compound & symmetry & method & result & experiment \\
\hline
1T-ZrS$_{2}$ & P-3m1 & the RPA on formation and cohesion (on r²SCAN's orbitals) & E$_{coh}$ (RPA) 5.53 eV per atom & cohesive energy 5.98 eV per atom (heats of formation) \\
NaSnF5 & C2/c & the RPA on formation and cohesion (on r²SCAN's orbitals) & E$_{coh}$ (RPA) 3.90 eV per atom & - \\
LiAu$_{3}$In & Cm & the RPA on formation and cohesion (on r²SCAN's orbitals) & E$_{coh}$ (RPA) 3.09 eV per atom & - \\
Hf3CuO & Cmcm & the RPA on formation and cohesion (on r²SCAN's orbitals) & E$_{coh}$ (RPA) 6.09 eV per atom; formation energy from exact exchange plus RPA correlation (EXX+RPA) -1.14 eV per atom & - \\
LiSi$_{2}$N$_{3}$ & Cmc2$_{1}$ & the RPA on formation and cohesion (on r²SCAN's orbitals) & E$_{coh}$ (RPA) 5.36 eV per atom; formation energy from exact exchange plus RPA correlation (EXX+RPA) -1.25 eV per atom & - \\
Ti$_{3}$Ru & Immm & the RPA on formation and cohesion (on r²SCAN's orbitals) & E$_{coh}$ (RPA) 5.46 eV per atom & - \\
Ni6Ge2B & P-62m & the RPA on formation and cohesion (on r²SCAN's orbitals) & E$_{coh}$ (RPA) 4.59 eV per atom; formation energy from exact exchange plus RPA correlation (EXX+RPA) -0.27 eV per atom & - \\
Sc2Sb & P4/nmm & the RPA on formation and cohesion (on r²SCAN's orbitals) & E$_{coh}$ (RPA) 4.39 eV per atom; formation energy from exact exchange plus RPA correlation (EXX+RPA) -0.85 eV per atom & - \\
(C4H4N2)(C2I2) & P-1 & the RPA on formation and cohesion (on r²SCAN's orbitals) & E$_{coh}$ (RPA) 4.24 eV per atom; formation energy from exact exchange plus RPA correlation (EXX+RPA) 0.32 eV per atom & - \\
C$_{6}$O$_{2}$F$_{4}$ & P2$_{1}$/c & the RPA on formation and cohesion (on r²SCAN's orbitals) & E$_{coh}$ (RPA) 4.92 eV per atom; formation energy from exact exchange plus RPA correlation (EXX+RPA) -0.72 eV per atom & - \\
LiBe$_{4}$Al & F-43m & the RPA on formation and cohesion (on r²SCAN's orbitals) & E$_{coh}$ (RPA) 2.96 eV per atom; formation energy from exact exchange plus RPA correlation (EXX+RPA) -0.052 eV per atom & - \\
Ta$_{4}$AlC$_{3}$ MAX phase & - & the RPA on formation and cohesion (on r²SCAN's orbitals) & E$_{coh}$ (RPA) 7.79 eV per atom; formation energy from exact exchange plus RPA correlation (EXX+RPA) -0.69 eV per atom & - \\
NaLi3(NH2)4 & I-4 & the RPA on formation and cohesion (on r²SCAN's orbitals) & E$_{coh}$ (RPA) 3.16 eV per atom; formation energy from exact exchange plus RPA correlation (EXX+RPA) -0.473 eV per atom & - \\
CaFeOSe & Cmc2$_{1}$ & the RPA on formation and cohesion (on r²SCAN's orbitals) & E$_{coh}$ (RPA) 4.49 eV per atom; formation energy from exact exchange plus RPA correlation (EXX+RPA) -1.84 eV per atom & - \\
BeAl$_{2}$SiN$_{4}$ & I-42m & the RPA on formation and cohesion (on r²SCAN's orbitals) & E$_{coh}$ (RPA) 5.58 eV per atom; formation energy from exact exchange plus RPA correlation (EXX+RPA) -1.43 eV per atom & - \\
TiNb12Al3 & Pmmm & the RPA on formation and cohesion (on r²SCAN's orbitals) & E$_{coh}$ (RPA) 6.27 eV per atom & - \\
LiPbF$_{5}$ & C2/c & the RPA on formation and cohesion (on r²SCAN's orbitals) & E$_{coh}$ (RPA) 3.41 eV per atom; formation energy from exact exchange plus RPA correlation (EXX+RPA) -2.26 eV per atom & - \\
CsCl-type IrGa & Pm-3m & the RPA on formation and cohesion (on r²SCAN's orbitals) & E$_{coh}$ (RPA) 5.44 eV per atom; formation energy from exact exchange plus RPA correlation (EXX+RPA) -0.457 eV per atom & formation enthalpy -86.6 kJ/mol (298 K, direct synthesis calorimetry) \\
CaMg & Pm-3m & the RPA on formation and cohesion (on r²SCAN's orbitals) & E$_{coh}$ (RPA) 1.53 eV per atom; formation energy from exact exchange plus RPA correlation (EXX+RPA) -0.066 eV per atom & - \\
chalcopyrite LiAlTe$_{2}$ & - & the RPA on formation and cohesion (on r²SCAN's orbitals) & E$_{coh}$ (RPA) 3.19 eV per atom; formation energy from exact exchange plus RPA correlation (EXX+RPA) -0.91 eV per atom & - \\
Sr$_{3}$Cu$_{2}$Sc$_{2}$O$_{5}$S$_{2}$ & I4/mmm & the RPA on formation and cohesion (on r²SCAN's orbitals) & E$_{coh}$ (RPA) 5.31 eV per atom; formation energy from exact exchange plus RPA correlation (EXX+RPA) -2.69 eV per atom & - \\
CaMgS2 & R-3m & the RPA on formation and cohesion (on r²SCAN's orbitals) & E$_{coh}$ (RPA) 4.17 eV per atom; formation energy from exact exchange plus RPA correlation (EXX+RPA) -2.07 eV per atom & - \\
AgAlO2 & P63/mmc & the RPA on formation and cohesion (on r²SCAN's orbitals) & E$_{coh}$ (RPA) 4.94 eV per atom; formation energy from exact exchange plus RPA correlation (EXX+RPA) -2.22 eV per atom & - \\
Ca$_{2}$H$_{3}$I & P-3m1 & the RPA on formation and cohesion (on r²SCAN's orbitals) & E$_{coh}$ (RPA) 2.80 eV per atom; formation energy from exact exchange plus RPA correlation (EXX+RPA) -0.92 eV per atom & - \\
zinc-blende CdSe & - & the RPA on formation and cohesion (on r²SCAN's orbitals) & E$_{coh}$ (RPA) 2.42 eV per atom; formation energy from exact exchange plus RPA correlation (EXX+RPA) -0.73 eV per atom & CdSe (P63mc): cohesive energy 2.46 eV per atom (Born-Haber cycle); CdSe (α, P63mc): formation enthalpy -139 kJ/mol (298.15 K, from vapour pressure at 813-1013 K, Knudsen effusion) \\
MgGeO$_{3}$ ilmenite & - & the RPA on formation and cohesion (on r²SCAN's orbitals) & E$_{coh}$ (RPA) 4.94 eV per atom; formation energy from exact exchange plus RPA correlation (EXX+RPA) -2.42 eV per atom & MgGeO3 (phase not stated): formation enthalpy -1208.3 kJ/mol (298 K) \\
SrMgH4 & Cmc21 & the RPA on formation and cohesion (on r²SCAN's orbitals) & E$_{coh}$ (RPA) 2.52 eV per atom; formation energy from exact exchange plus RPA correlation (EXX+RPA) -0.48 eV per atom & - \\
BaZnO2 & P3121 & the RPA on formation and cohesion (on r²SCAN's orbitals) & E$_{coh}$ (RPA) 4.27 eV per atom; formation energy from exact exchange plus RPA correlation (EXX+RPA) -2.32 eV per atom & - \\
Ba$_{2}$SiSe$_{3}$S & P2$_{1}$/m & the RPA on formation and cohesion (on r²SCAN's orbitals) & E$_{coh}$ (RPA) 4.29 eV per atom; formation energy from exact exchange plus RPA correlation (EXX+RPA) -1.74 eV per atom & - \\
Heusler Co$_{2}$NbAl & - & the RPA on formation and cohesion (on r²SCAN's orbitals) & E$_{coh}$ (RPA) 5.01 eV per atom & - \\
TaCo$_{2}$Al$_{5}$ & I4/mmm & the RPA on formation and cohesion (on r²SCAN's orbitals) & E$_{coh}$ (RPA) 4.50 eV per atom & - \\
Mg$_{4}$In$_{2}$Ga$_{5}$ & P2/m & the RPA on formation and cohesion (on r²SCAN's orbitals) & E$_{coh}$ (RPA) 2.26 eV per atom & - \\